First-principles data

| formula | space group | system | theory | remark | result | observed |
|---|---|---|---|---|---|---|
| diamond (carbon) | - | Ga_C, 1 in 54 | r2SCAN meta-GGA | - | a-axis length 3.606 Å | - |
| ordered Rb₀.₅K₀.₅SnBi | P3m1, no. 156 | Te_Bi (site 2 of 2), 1 in 8 | r2SCAN meta-GGA | - | a-axis length 4.564 Å; cell length c 13.34 Å; mean distance between the dopant and its 3 nearest neighbours 3.054 Å; relative change in mean atomic volume 0.294 % | - |
| VPtGa | Cmcm, no. 63 | Mo_V, 1 in 8 | r2SCAN meta-GGA | - | a-axis length 4.353 Å; cell length b 7.602 Å; cell length c 5.379 Å; mean distance between the dopant and its 14 nearest neighbours 2.837 Å; relative change in mean atomic volume 0.395 % | - |
| 1T-hafnium disulphide | P3̄m1, no. 164 | Co_Hf, 1 in 9 | r2SCAN+rVV10 | - | a-axis length 3.595 Å; cell length c 5.759 Å; mean distance between the dopant and its 6 nearest neighbours 2.356 Å; relative change in mean atomic volume -3.955 % | - |
| ε-tantalum mononitride | P6̄2m, no. 189 | K_Ta (6-fold site), 1 in 18 | r2SCAN meta-GGA | - | a-axis length 5.237 Å; cell length c 2.936 Å; mean distance between the dopant and its 6 nearest neighbours 2.346 Å; relative change in mean atomic volume 2.320 % | - |
| HfTaNb₂S₈ | - | N_S (next to 2 Nb and 1 Ta) in a sheet, 1 in 24 | r2SCAN meta-GGA | - | a-axis length 3.461 Å; cell length b 11.94 Å; thickness between the outermost atoms 3.143 Å; mean distance between the dopant and its 3 nearest neighbours 2.013 Å; change in the in-plane area per atom 0.167 % | - |
| Ga2Te5 | I4/m | Ru substituting for Ga, 1 in 8 | r2SCAN meta-GGA | - | a-axis length 8.086 Å; cell length c 6.958 Å; mean distance between the dopant and its 4 nearest neighbours 2.564 Å; relative change in mean atomic volume -0.975 % | - |
| Nb₃Mo | Fmmm, no. 69 | - | r2SCAN meta-GGA | - | a-axis length 6.519 Å; cell length b 6.526 Å; cell length c 12.99 Å; volumetric mass density 9.007 g cm⁻³; mean distance to the closest neighbouring atom 2.810 Å; mean Mo–neighbor distance (8 nearest neighbors) 2.820 Å | - |
| UFe₆Ge₆ | P6/mmm, no. 191 | Si_Ge (site 3 of 3), 16.7% Si | DFT (PBEsol) | - | a-axis length 4.983 Å; cell length c 7.985 Å; mean distance between the dopant and its 8 nearest neighbours 2.590 Å; relative change in mean atomic volume -1.299 % | - |
| Zn₂Si₃₃C₃₅ | R3, no. 146 | far pair | r2SCAN meta-GGA | - | a-axis length 8.180 Å; cell length c 37.95 Å; minimum distance between the two zinc atoms 4.972 Å | - |
| CuAu-type NiPt | - | Ru_Pt, 1 in 16 | r2SCAN meta-GGA | - | a-axis length 2.707 Å; cell length c 3.580 Å; mean distance between the dopant and its 12 nearest neighbours 2.630 Å; relative change in mean atomic volume 0.009 % | - |
| AlB₃PSb₃ | Pm, no. 6 | - | r2SCAN meta-GGA | - | a-axis length 6.070 Å; cell length b 3.550 Å; cell length c 7.130 Å; volumetric mass density 4.925 g cm⁻³; mean distance to the closest neighbouring atom 2.180 Å; mean Sb–neighbor distance (4 nearest neighbors) 2.463 Å | - |
| Sr₂Bi₂O₇ | Imma, no. 74 | Ti_Bi (site 1 of 2), 1 in 8 | HSE06 hybrid DFT | - | a-axis length 7.707 Å; cell length b 10.75 Å; cell length c 7.833 Å; mean distance between the dopant and its 6 nearest neighbours 1.989 Å; relative change in mean atomic volume -1.601 % | - |
| Hf₅S₈ | R3̄m, no. 166 | - | r2SCAN meta-GGA | - | a-axis length 7.167 Å; cell length c 17.75 Å | - |
| Al₄B₄N₇P | Pm, no. 6 | Si_B (site 3 of 4), 25% Si | r2SCAN meta-GGA | - | a-axis length 6.122 Å; cell length b 2.747 Å; cell length c 9.469 Å; mean distance between the dopant and its 3 nearest neighbours 1.808 Å; relative change in mean atomic volume 8.306 % | - |
| Ca₂RhNiGe₂ | P4̄m2, no. 115 | - | r2SCAN meta-GGA | - | a-axis length 4.177 Å; cell length c 6.771 Å | - |
| L12 AuCu₃ | Pm3̄m, no. 221 | Lu_Au, 1 in 8 | r2SCAN meta-GGA | - | a-axis length 3.757 Å; mean distance between the dopant and its 12 nearest neighbours 2.703 Å; relative change in mean atomic volume 1.608 % | - |
| Ba2CaBiO6 | R-3 | - | r2SCAN meta-GGA | - | a-axis length 6.151 Å; cell length c 14.79 Å | - |
| chalcopyrite CdGeAs2 | I-42d | Pt substituting for Ge, 1 in 8 | r2SCAN meta-GGA | - | a-axis length 5.995 Å; cell length c 11.23 Å; mean distance between the dopant and its 4 nearest neighbours 2.397 Å; relative change in mean atomic volume -0.132 % | - |
| Ag₂HgSnS₄ | Pmn2₁, no. 31 | In_Sn, 1 in 4 | r2SCAN meta-GGA | - | a-axis length 8.064 Å; cell length b 7.213 Å; cell length c 6.785 Å; mean distance between the dopant and its 4 nearest neighbours 2.473 Å; relative change in mean atomic volume -0.310 % | - |
| ilmenite-type calcium tin oxide | - | - | r2SCAN meta-GGA | - | a-axis length 5.502 Å; cell length c 15.30 Å | a = 5.487, c = 15.287 Å (diffraction) |
| Au4InSn2Sb | Pmm2 | - | r2SCAN meta-GGA | doubtful: the k-mesh, or the interpolation on it, may be too coarse | a-axis length 3.997 Å; cell length b 4.063 Å; cell length c 10.84 Å | - |
| GdScSi | I4/mmm, no. 139 | - | DFT (PBEsol) | - | a-axis length 4.166 Å; cell length c 15.45 Å; volumetric mass density 5.704 g cm⁻³; mean distance to the closest neighbouring atom 2.909 Å; separation of the closest pair of atoms 2.845 Å | a = 4.234, c = 15.443 Å (powder X-ray diffraction) |
| enargite-type Cu₃SbS₄ | - | Sc_Cu (site 2 of 2), 1 in 12 | r2SCAN meta-GGA | - | a-axis length 7.573 Å; cell length b 6.608 Å; cell length c 6.365 Å; mean distance between the dopant and its 4 nearest neighbours 2.462 Å; relative change in mean atomic volume 2.882 % | - |
| W₅Mo₇ | C2/m, no. 12 | - | r2SCAN meta-GGA | - | a-axis length 13.37 Å; cell length b 3.153 Å; cell length c 8.956 Å | - |
| CaCu₂P₂ | I4/mmm, no. 139 | - | r2SCAN meta-GGA | - | a-axis length 3.997 Å; cell length c 9.729 Å | - |
| Ca2Mg3La | P4/mmm | - | r2SCAN meta-GGA | - | a-axis length 3.931 Å; cell length c 12.22 Å | - |
| Fe₄Al₃B₂ | P4/mmm, no. 123 | Zn_Al (next to 2 Al, 4 B and 8 Fe), 1 in 12 | r2SCAN meta-GGA | - | a-axis length 8.011 Å; cell length c 2.770 Å; mean distance between the dopant and its 14 nearest neighbours 2.448 Å; relative change in mean atomic volume -0.030 % | - |
| MoSi2-type Au2Al | I4/mmm | - | r2SCAN meta-GGA | - | a-axis length 3.336 Å | - |
| Sr₃Au₉Ag₂ | C2/m, no. 12 | Ni_Au (8-fold site), 1 in 18 | r2SCAN meta-GGA | - | a-axis length 14.59 Å; cell length b 9.650 Å; cell length c 4.618 Å; mean distance between the dopant and its 8 nearest neighbours 2.682 Å; relative change in mean atomic volume -1.543 % | - |
| Y₂Pt₃Cu | P6₃/mmc, no. 194 | - | r2SCAN meta-GGA | - | a-axis length 5.494 Å; cell length c 8.293 Å | - |
| Ta₃Ru₄Al | P4/mmm, no. 123 | - | r2SCAN meta-GGA | - | a-axis length 3.071 Å; cell length c 12.88 Å | - |